Task: estimate the LAK result for Sc2FeAlO6 (C2/m).
Answer: calculated band gap 0.00 eV

Task: estimate the GGA-PBEsol result for a nanosheet of PtSe2 (in-plane ε_xx = ε_yy = +1.2%).
Answer: energy relative to the unstrained cell 3.180 meV/atom and mean in-plane stress, positive in tension 1.112 N/m

Q: What does r2SCAN+rVV10 give for GeTiO3 (Pm-3m)?
A: The volume is 11.4 Å³ per atom.

Task: estimate the MACE-MPA-0 (machine-learned potential) result for SnGe2O6 (C2) ((010) biaxial strain, ε = +2%).
Answer: volume 16.2 Å³ per atom

Q: What does GGA-PBEsol give for ordered Ge2.5Si0.5N4 (Pm) (under uniaxial strain of -1% in the [010] direction)?
A: The electron effective mass is 0.29 electron masses.

Task: estimate the GGA-PBE result for WTeSe6 (R-3).
Answer: formation energy 0.01 eV per atom

Task: estimate the GGA-PBE result for beta-LiGaO2.
Answer: lattice constant a 5.459 Å, lattice constant b 6.433 Å, lattice constant c 5.081 Å, density 4.045 g/cm³, mean distance to the nearest neighbour 1.899 Å and shortest distance from Ga to another atom 1.869 Å
Experimentally, it has a = 5.402, b = 6.372, c = 5.007 Å (orthorhombic wurtzite-like, 300 K, Pna21 setting, on the paper's own axes) and a density of 4.187 g/cm³ (orthorhombic, point group mm2, single crystal).

Q: What does LDA give for ScSnSe2I (I-4m2)?
A: The hole mass (harmonic mean over directions) is 0.194 m_e.

Q: What does GGA-PBEsol give for LiNiO2 (P4/mmm)?
A: The volume is 7.7 Å³ per atom.

Q: What does MACE-MPA-0 (machine-learned potential) give for Co2Ni (P4/nmm) (remark: without LO-TO splitting)?
A: The highest zone-center phonon is 245 cm⁻¹.

Q: What does GGA-PBE give for Ge3C (P3m1)?
A: The lowest optical phonon at the zone centre (negative if imaginary) is 67.77 cm⁻¹.

Task: estimate the SevenNet-l3i5+D3(BJ) (machine-learned potential) result for ordered GaTe0.25Se0.5S0.25 (P3m1).
Answer: elastic constant C44 5.34 GPa and Poisson's ratio (Hill average) 0.331

Q: What does GGA-PBEsol give for ZrMoN2 (C2/m) (+1.6% biaxial strain in (001), no Poisson relaxation)?
A: The mean distance to the nearest neighbour is 2.184 Å, the shortest distance from Mo to its first shell of neighbours is 2.122 Å and the longest distance from Mo to its first shell of neighbours is 2.377 Å.

Task: estimate the HSE06@PBE result for ordered Sr0.5Ca0.5HfO3 (I-42m).
Answer: calculated band gap 6.03 eV

Task: estimate the GGA-PBEsol result for ordered In0.5Al0.5Sb (P-4m2) ((001) biaxial strain, ε = +1%).
Answer: calculated band gap 0.45 eV

Q: What does PET-OMAD-S (machine-learned potential) give for Cd5BeSe6 (P-3m1)?
A: The lowest optical phonon at the zone centre (negative if imaginary) is -170.8 cm⁻¹.

Task: estimate the PW91 result for Na2LiInP2 (P-4m2).
Answer: volume 21.0 Å³ per atom

Q: What does rVV10 give for Ga2AlN3 (P3m1)?
A: The calculated smallest direct gap is 1.977 eV.
Experiment gives Ga2AlN3 (alloy, P63mc) a band gap of 4.09 eV (film, photoluminescence peak).

Task: estimate the Stillinger-Weber (force field) result for a sheet of MoSe2 (+1% biaxial strain in its plane).
Answer: energy relative to the unstrained cell 2.612 meV/atom and mean in-plane stress, positive in tension 1.294 N/m

Task: estimate the GGA-PBEsol result for c-ZrO2.
Answer: lattice constant a 5.054 Å, density 6.342 g/cm³ and mean distance to the nearest neighbour 2.188 Å
As measured, it has a = 5.14 Å (cubic fluorite) and a density of 5.9 g/cm³ (cubic, stabilised with CaO).

Task: estimate the LDA result for ordered SnPtS3.5Se0.5 (P3m1).
Answer: electron effective mass 0.37 electron masses

Q: What does GGA-PBE give for V2Mn3Ga6 (Pmmn)?
A: The largest spin moment on one atom is 2.930 μB.

Q: What does r²SCAN give for BaYV2O6 (P-1)?
A: The magnetic moment is 0.30 μB per atom.

Q: What does PBE+D3(BJ) give for ordered In0.75Al0.25Sb0.75As0.25 (Pm)?
A: The volume is 31.7 Å³ per atom.

Task: estimate the SevenNet-0 (machine-learned potential) result for LiCl (F-43m).
Answer: shear modulus (Hill average) 7.62 GPa, Young's modulus (Hill average) 20.49 GPa, elastic constant C11 27.35 GPa, elastic constant C12 19.12 GPa, elastic constant C44 11.51 GPa and Poisson's ratio (Hill average) 0.344
In the lab, LiCl (NaCl structure, Fm-3m) shows a Young's modulus of 47.97 GPa (polycrystal, 298 K, Voigt-Reuss-Hill average of single-crystal constants, from single-crystal elastic constants). In the lab, LiCl (rock salt, Fm-3m) shows a shear modulus of 20.04 GPa (300 K, Hill average of measured single-crystal constants, ultrasonic pulse) and a Poisson's ratio of 0.217 (300 K, Hill average of single-crystal constants, ultrasonic pulse).

Task: estimate the GGA-PBEsol result for NbTa (Cmmm).
Answer: formation energy 0.00 eV per atom

Task: estimate the LDA result for ScGeBi3Se7 (P3m1) (+1.8% shear strain between [0001] and [11-20]).
Answer: energy relative to the unstrained cell 0.599 meV/atom and shear stress 0.416 GPa

Q: What does SevenNet-l3i5 (machine-learned potential) give for chalcopyrite CuAlTe2 (under uniaxial strain of +1.2% in the [110] direction)?
A: The energy relative to the unstrained cell is 0.729 meV/atom and the uniaxial stress, positive in tension is 0.697 GPa.

Task: estimate the GGA-PBEsol result for NaNO2 (Imm2).
Answer: lowest optical phonon at the zone centre (negative if imaginary) 127.6 cm⁻¹

Task: estimate the GGA-PBEsol result for Pd9Al2Ge (P-3m1) (remark: doubtful).
Answer: density of states within about 0.4 eV of the Fermi level 0.609 states/eV per atom

Task: estimate the GGA-PBEsol result for ordered In0.5Ga1.5SbN3 (P31m).
Answer: volume 14.3 Å³ per atom

Q: What does GFN1-xTB (tight binding) give for B4PAs2Sb (R3m)?
A: The bulk modulus is 150 GPa.